Task: estimate the HSE06 result for cubic tin difluoride (Fm-3m).
Answer: calculated least direct gap 4.51 eV

Task: estimate the PBE result for tetragonal magnesium cadmium indium telluride Mg4Cd2In2Te (I4/mmm) (wavelength: 800, thickness: 10).
Answer: chroma C* 3, share of sunlight that a flat surface absorbs 15 %, transmittance of daylight through a film 10 nm thick 24 %, width of the hyperbolic range of photon energy 0.00 eV and contrast of the reflectance between polarisations at 800 nm 0 points

Q: What does r²SCAN give for rhombohedral copper niobium oxide CuNbO3 (R3c)?
A: The density is 6.12 g/cm³, the energy above competing phases is 75 meV/atom and the cohesive energy is 5.85 eV/atom.

Q: What does HSE06 give for rhombohedral TlAsS2 (R-3m)?
A: The calculated least direct gap is 0.82 eV.
As measured, TlAsS2 (lorandite, P21/c) has a band gap of 2.25 eV (single crystal, polarized optical spectroscopy).

Task: estimate the r²SCAN result for orthorhombic barium gold germanide BaAuGe (Fmm2).
Answer: plasma energy in r2SCAN 2.35 eV, resistivity at 300 K of a square wire 8 nm wide in r2SCAN 84.0 μΩ cm, phonon-limited resistivity at 77 K by Ziman's formula in r2SCAN 24.57 μΩ cm, rise of the phonon-limited resistivity with temperature at 300 K in r2SCAN 0.34 % per K, Drude lifetime of the electrons at 300 K in r2SCAN 7.7 fs and ratio of the highest to the lowest resistivity by direction 6.31

Q: What does r²SCAN give for Li2BeH4 (I-4) (remark: without LO-TO splitting)?
A: The highest zone-center phonon is 1666 cm⁻¹.

Q: What does r²SCAN+rVV10 give for Na2SbAsS4 (P21)?
A: The calculated least direct gap is 1.19 eV.

Task: estimate the r²SCAN result for rhombohedral lithium copper silicide Li15Cu8Si8 (R-3m).
Answer: volume 12.2 Å³ per atom

Q: What does PBEsol give for cubic lithium gold antimonide Li2AuSb (F-43m) (compare: mixture)?
A: The band gap in PBEsol is 0.00 eV.

Q: What does r²SCAN+D4 give for triclinic GaN5S5Cl4 (P1)?
A: The magnetic moment is 0.00 μB per atom.

Task: estimate the r²SCAN result for orthorhombic beryllium tin nitride BeSnN2 (Pna2_1).
Answer: hole mass in the heaviest direction 2.05 mₑ, holes' distance to the next band at their edge 0.12 eV, electrons' least distance to the next band, among the states near their edge 1.86 eV and holes' least distance to the next band, among the states near their edge 0.04 eV

Q: What does r²SCAN+D4 give for monoclinic bismuth(I) chloride (C2/m)?
A: The formation energy is -0.77 eV per atom.
In experiments on BiCl (phase not stated), the formation enthalpy is -31.2 kcal/mol (single crystal, 298 K).

Task: estimate the r²SCAN result for trigonal titanium tantalum carbide TiTa2C2 (P-3m1).
Answer: magnetic moment 0.00 μB per atom

Q: What does r²SCAN+D4 give for trigonal scandium(III) bromide (P-31m)?
A: The formation energy is -1.96 eV per atom.
When ScBr3 (R-3) is measured, the formation enthalpy is -170 kcal/mol (298 K).

Q: What does r²SCAN give for Cd3AsSeCl (Cm)?
A: The density is 4.99 g/cm³, the energy above competing phases is 41 meV/atom and the cohesive energy is 2.29 eV/atom.

Task: estimate the r²SCAN result for tetragonal ZrZn2Al intermetallic (P4/mmm).
Answer: formation energy -0.43 eV per atom